In experiments on BeTe (F-43m), the highest zone-centre phonon is 461 cm⁻¹ (film, Raman scattering).
Q: What does MACE-MPA-0+D3(BJ) (machine-learned potential) give for B3 BeTe (+0.75% shear deformation between [110] and [001]) (remark: without LO-TO splitting)?
A: The highest-frequency Γ mode without LO–TO splitting is 483 cm-1.

Task: estimate the PET-MAD-S 1.6 (machine-learned potential) result for CdZnSi2As4 (space group I-4) (+2% (100) biaxial strain) (remark: without LO-TO splitting).
Answer: highest-frequency Γ mode without LO–TO splitting 375 cm-1

Task: estimate the DFT (r2SCAN) result for HfGe2TiO8 (space group Cmmm) (remark: without LO-TO splitting).
Answer: highest-frequency Γ mode without LO–TO splitting 831 cm-1

Q: What does PET-OMat-S (machine-learned potential) give for SrVAsO6 (space group P312) (remark: without LO-TO splitting)?
A: The highest-frequency Γ mode without LO–TO splitting is 705 cm-1.

Task: estimate the hybrid DFT (HSE06) result for CdZn4O5 (space group R3m) (+1% (0001) biaxial strain) (remark: without LO-TO splitting).
Answer: highest-frequency Γ mode without LO–TO splitting 584 cm-1

Q: What does DFT-PBEsol give for NiZrF6 (space group Fm-3m) (remark: without LO-TO splitting)?
A: The highest-frequency Γ mode without LO–TO splitting is 657 cm-1.

Task: estimate the DFT (r2SCAN) result for In7N3Sb4 (space group R3) (at p = 4 GPa) (remark: without LO-TO splitting).
Answer: highest-frequency Γ mode without LO–TO splitting 521 cm-1

Task: estimate the DFT-PBEsol result for Ga2In2AlN5 (space group R-3m) (remark: without LO-TO splitting).
Answer: highest-frequency Γ mode without LO–TO splitting 658 cm-1

Q: What does DFT (r2SCAN) give for Bi2Se5 (space group Fdd2) (remark: without LO-TO splitting)?
A: The highest-frequency Γ mode without LO–TO splitting is 244 cm-1.

Task: estimate the DFT (LDA) result for CdZrIrNi (space group F-43m) (remark: without LO-TO splitting).
Answer: highest-frequency Γ mode without LO–TO splitting 201 cm-1

Q: What does DFT-PBEsol give for CuZn3Te4 (space group P-43m) (+1% (110) biaxial strain) (remark: without LO-TO splitting)?
A: The highest-frequency Γ mode without LO–TO splitting is 186 cm-1.

Q: What does LC-ωPBE give for Ba2LaNbO6 (space group C2/m) (-1% [100] uniaxial strain) (remark: without LO-TO splitting)?
A: The highest-frequency Γ mode without LO–TO splitting is 809 cm-1.

Q: What does HSE06+D3 give for Sb2Se2Te (space group R-3m) (+1.5% shear strain between [11-20] and [0001]) (remark: without LO-TO splitting)?
A: The highest-frequency Γ mode without LO–TO splitting is 206 cm-1.

Q: What does MACE-MPA-0 (machine-learned potential) give for NbMo4Pt2Al (space group P-4m2) (remark: without LO-TO splitting)?
A: The highest-frequency Γ mode without LO–TO splitting is 359 cm-1.

Task: estimate the optPBE-vdW result for Ti2Zn (space group P-62m) (remark: without LO-TO splitting).
Answer: highest-frequency Γ mode without LO–TO splitting 305 cm-1

Q: What does PET-OMAD-S (machine-learned potential) give for NbPtCu (space group P-6m2) (remark: without LO-TO splitting)?
A: The highest-frequency Γ mode without LO–TO splitting is 244 cm-1.

Q: What does DFT (r2SCAN) give for BaNi (space group P63/mmc) (remark: without LO-TO splitting)?
A: The highest-frequency Γ mode without LO–TO splitting is 265 cm-1.

Task: estimate the DFT (r2SCAN) result for Mg3HgO4 (space group C2/m) (remark: without LO-TO splitting).
Answer: highest-frequency Γ mode without LO–TO splitting 561 cm-1

Task: estimate the DFT-PBEsol result for ScCa2BiO6 (space group R3) (+1.12% shear strain between [0001] and [11-20]) (remark: without LO-TO splitting).
Answer: highest-frequency Γ mode without LO–TO splitting 653 cm-1

Q: What does DFT-PBEsol give for LiY2AuO2Te2 (space group P-4m2) (+1.6% [100] uniaxial strain) (remark: without LO-TO splitting)?
A: The highest-frequency Γ mode without LO–TO splitting is 467 cm-1.

Q: What does hybrid DFT (HSE06) give for InGa2AlAs4 (space group Amm2) (remark: without LO-TO splitting)?
A: The highest-frequency Γ mode without LO–TO splitting is 356 cm-1.

Q: What does rVV10 give for Ti2SSe2Te (space group P3m1) (remark: without LO-TO splitting)?
A: The highest-frequency Γ mode without LO–TO splitting is 321 cm-1.

Q: What does DFT-PBEsol give for AlRhF6 (space group R-3) (-1.5% [1-100] uniaxial strain) (remark: without LO-TO splitting)?
A: The highest-frequency Γ mode without LO–TO splitting is 644 cm-1.

Task: estimate the r2SCAN+D3(BJ) result for downeyite (SeO2) (-1% (001) biaxial strain) (remark: without LO-TO splitting).
Answer: highest-frequency Γ mode without LO–TO splitting 944 cm-1